First-principles data

Compound	Symmetry	System	Theory	Remark	Result	lab value
thortveitite-type indium germanate	-	+1.8% shear, axes [100] and [010]	DFT-PBEsol	-	electron effective mass 0.24 m_0	-
Pd2GeSi	#31	+1.5% strain along the [001] axis, no transverse cell relaxation	DFT-PBEsol	-	mean nearest-neighbour distance 2.469 angstrom; smallest first-neighbour distance of silicon 2.432 angstrom; distance from silicon to the furthest atom in its first coordination sphere 2.864 angstrom	-
Au2LiLa3O6	#12	-	MACE-MPA-0 (machine-learned potential)	-	bulk modulus 82 GPa	-
rock-salt CrN	Fm-3m	-	DFT-PBE	not the ground state	N(E) within ~0.2 eV of EF 0.813 states/eV per atom; average Fermi velocity 2.229 10⁵ m/s; spin polarisation of the electronic states near the Fermi level 78.38 %; largest atomic spin magnetic moment 2.923 Bohr magnetons	ordered moment = 2.4 μB (for Cr, in the orthorhombic phase below the Néel point, by neutron diffraction)
B1 aluminum phosphide	-	-	DFT-PBEsol	-	volume per atom 15.9 Å^3/atom	-
TaNbCN	P4/mmm	+2.4% biaxial strain in the (100) plane	DFT-PBEsol	-	N(E) within ~0.2 eV of EF 0.395 states/eV per atom; average Fermi velocity 8.416 10⁵ m/s; energy relative to the unstrained structure 23.12 meV/atom; mean biaxial stress (tension positive) 14.23 GPa	-
inverse perovskite SnCa3O	-	uniaxially strained by +0.75% along [001]	CHGNet 0.3.0+D3(BJ) (machine-learned potential)	-	minimum optical phonon frequency ω_min at the Γ point (imaginary modes negative) -162.8 1/cm	-
CaCu5-type Ni5Y	-	biaxial ε∥ = +1%, (0001) plane	DFT-PBEsol	-	cell parameter a 4.857 angstrom; c-axis length 3.873 angstrom; crystallographic density Dx 8.025 g/cm3; mean nearest-neighbour distance 2.460 angstrom; smallest first-neighbour distance of yttrium 2.804 angstrom; distance from yttrium to the furthest atom in its first coordination sphere 3.106 angstrom	unstrained Ni5Y (CaCu5 type, P6/mmm): a = 4.891, c = 3.961 Å, density = 7.76 g/cm³ (X-ray density from lattice constants)
ZrSnPb2O6	#123	-	MACE-MPA-0 (machine-learned potential)	without LO-TO splitting	highest Γ-point phonon frequency 710 1/cm	-
SnGe	P63mc	-	DFT (r2SCAN)	doubtful: it includes the strain energy of another functional's geometry	ΔE relative to I-4m2 -220.0 meV/atom	-
In4As3P	#215	-	DFT-PBE	-	cell parameter a 6.133 angstrom; crystallographic density Dx 5.147 g/cm3; mean nearest-neighbour distance 2.633 angstrom	-
L12 Pt3V	-	-	DFT-PBEsol	doubtful	N(E) within ~0.2 eV of EF 1.070 states/eV per atom	-
HgCuCl4	#115	-	PBE+D3(BJ)	-	E_f -0.54 eV per atom	-
TiNbSr2O6	#123	-	DFT-PBEsol	-	volume per atom 12.4 Å^3/atom	-
gallium phosphide	#166	-	DFT-PBE	-	volume per atom 21.4 Å^3/atom	GaP (F-43m): volume = 20.24 Å³/atom (diffraction)
GaIn5P6	#156	-	PET-OMat-S (machine-learned potential)	without LO-TO splitting	highest Γ-point phonon frequency 341 1/cm	-
AlGaN2	P-6m2	-	PBE+D3(BJ)	-	volume per atom 15.1 Å^3/atom	-
cubic gallium arsenide	-	biaxial ε∥ = -1%, (110) plane	PW91	-	electron effective mass 0.03 m_0	unstrained GaAs (cubic, F-43m): electron mass = 0.067 m_e (300 K)
GeSiO4	#14	biaxial ε∥ = +1.2%, (010) plane	PET-MAD-S 1.6 (machine-learned potential)	-	energy relative to the unstrained structure 3.919 meV/atom; mean biaxial stress (tension positive) 6.102 GPa	-
Ni5Pt3MnFe3	#47	-	DFT-PBEsol	-	E_f -0.12 eV per atom	-
SnSeTe	-	sheet	DFT (r2SCAN)	-	mean 2D Young's modulus 45.74 N/m	-
NbHfN2	#174	-	DFT-PBE	-	volume per atom 12.1 Å^3/atom	-
HgCdSnSe2S2	C2	-	DFT-PBEsol	-	Cd-site bond length averaged over the 4 nearest neighbours 2.584 angstrom	-
CdMnTe2	Cm	+2.25% shear strain between [100] and [010]	HSEsol	-	net magnetic moment μ 0.00 μ_B/atom	-
beta-indium monoselenide	#194	biaxial ε∥ = +1.6%, (0001) plane	DFT (LDA)	-	volume per atom 28.6 Å^3/atom	-
2H-SiC	P63mc	-	DFT-PBEsol	-	bulk modulus 223 GPa	SiC (phase not stated): bulk modulus = 234 GPa
AlGaIn2N4	#8	uniaxially strained by +0.75% along [100]	BLYP	-	electron effective mass 0.12 m_0	-
Al7Cu3Co2Ru2	#99	biaxial ε∥ = +2.4%, (001) plane	AM05	-	net magnetic moment μ 0.00 μ_B/atom	-
WC-type vanadium nitride	-	uniaxially strained by +2% along [1-100]	GFN1-xTB (tight binding)	-	energy relative to the unstrained structure 3.246 meV/atom; uniaxial tensile stress (negative in compression) 5.446 GPa	-
Zn3As2S2Cl8	#12	-	DFT-PBEsol	-	smallest first-neighbour distance of chlorine 2.242 angstrom; distance from chlorine to the furthest atom in its first coordination sphere 2.688 angstrom	-
Mg2GeSiO6	R3	-	DFT (r2SCAN)	-	mh* (harmonic average over directions) 2.284 m_0	-
Ni2PAsS2	#4	biaxial ε∥ = +1%, (001) plane	DFT-PBE	-	distance from arsenic to the furthest atom in its first coordination sphere 2.406 angstrom; relative change in the (001) interplanar spacing -0.605 %	-